trigonal ordered WS₀.₅Se₁.₅ (space group P3̄m1, trigonal) by PET-OMAD-S+D3(BJ) (machine-learned potential) -> volume 18 Å³ per atom
MgGeN2 (space group P3m1), +2% biaxial strain in the (0001) plane by PBEsol -> volume 12 Å³ per atom
Cs2LiVO4 (space group Cmc21), -2% biaxial strain in the (001) plane by SevenNet-l3i5 (machine-learned potential) -> volume 19 Å³ per atom; vs experimental value: unstrained Cs2LiVO4 (Cmc21): volume = 19.02 Å³/atom (diffraction)
hexagonal ordered CaSe₀.₅Te₀.₅ (space group P6̄m2, hexagonal) by PBEsol -> volume 29 Å³ per atom
ilmenite-type TiNiO₃, (0001)-plane biaxial strain: -2.4% by PET-OMat-S (machine-learned potential) -> volume 10 Å³ per atom; vs experimental value: unstrained TiNiO3 (R-3): volume = 10.08 Å³/atom (diffraction)
tetragonal ordered Hf₀.₂₅Zr₀.₂₅Ti₀.₅O₂ (space group I4̄, tetragonal) by PBEsol -> volume 11 Å³ per atom
rhombohedral ScTlCaN₂ (space group R3m, rhombohedral) by PET-OMat-S (machine-learned potential) -> volume 16 Å³ per atom
orthorhombic ZnTa₂Si (space group Pmmm, orthorhombic) by PET-OMat-S (machine-learned potential) -> volume 16 Å³ per atom
antiperovskite PdFe₃N by BLYP -> volume 12 Å³ per atom
orthorhombic Co₂LaAs₄ (space group Fddd, orthorhombic) by PBE -> volume 20 Å³ per atom
monoclinic ordered Ge₁.₅Si₁.₅N₄ (space group Pm, monoclinic), (001)-plane biaxial strain: +0.8% by PBE -> volume 12 Å³ per atom
hexagonal WN₂ (space group P6₃/mmc, hexagonal) by r2SCAN -> volume 9 Å³ per atom; vs experimental value: WN2 (R-3m): volume = 13.18 Å³/atom (diffraction)
tetragonal NbP (space group I4₁md, tetragonal) by PBE -> volume 16 Å³ per atom
tetragonal WO₃ (space group P4/nmm, tetragonal) by WC -> volume 14 Å³ per atom; vs experimental value: volume = 13.83 Å³/atom (diffraction)
InGa2As2Sb (space group P3m1) by PBE+D3(BJ) -> volume 27 Å³ per atom
antifluorite Rh₂P by PBE -> volume 14 Å³ per atom; vs experimental value: volume = 13.90 Å³/atom (diffraction)
tetragonal ordered Sc₀.₆Ga₀.₄N (space group I4/mmm, tetragonal), (001)-plane biaxial strain: +2.4% by PET-OMat-S+D3(BJ) (machine-learned potential) -> volume 11 Å³ per atom
monoclinic HfO2 (space group P21/c) by PBE -> volume 12 Å³ per atom; vs experimental value: volume = 11.53 Å³/atom (diffraction)
Mn3O4 (space group Fdd2) by PBEsol -> volume 11 Å³ per atom; vs experimental value: Mn3O4 (I41/amd): volume = 11.21 Å³/atom (diffraction)
monoclinic Mo₂W₂Ta (space group C2/m, monoclinic), (001)-plane biaxial strain: -0.8% by r2SCAN -> volume 16 Å³ per atom
monoclinic MnCuSe₂O₆ (space group P2₁/c, monoclinic) by PBE+U -> volume 13 Å³ per atom
cubic AlOsBa₂S₆ (space group Fm3̄m, cubic) by TPSS -> volume 22 Å³ per atom
tetragonal ordered Sn₀.₅Ge₁.₅Pb (space group I4̄m2, tetragonal) by WC -> volume 31 Å³ per atom
Hg6ZnSeTe6 (space group R3m), -1% biaxial strain in the (0001) plane by PBE -> volume 35 Å³ per atom